Calculated properties

Al4PAs2Sb (space group P3m1) by PET-MAD-S 1.6 (machine-learned potential) → G_H 36.61 GPa, E_Hill 92.66 GPa, elastic modulus C11 116.0 GPa, elastic modulus C12 44.89 GPa, elastic modulus C13 32.02 GPa, elastic modulus C33 143.9 GPa
BN (boron nitride) (space group P-6m2) by HSE06@PBE → calculated band gap 5.6 eV; vs experiment: optical gap 6.04 eV (deep-UV cryogenic micro-photoluminescence of the exciton)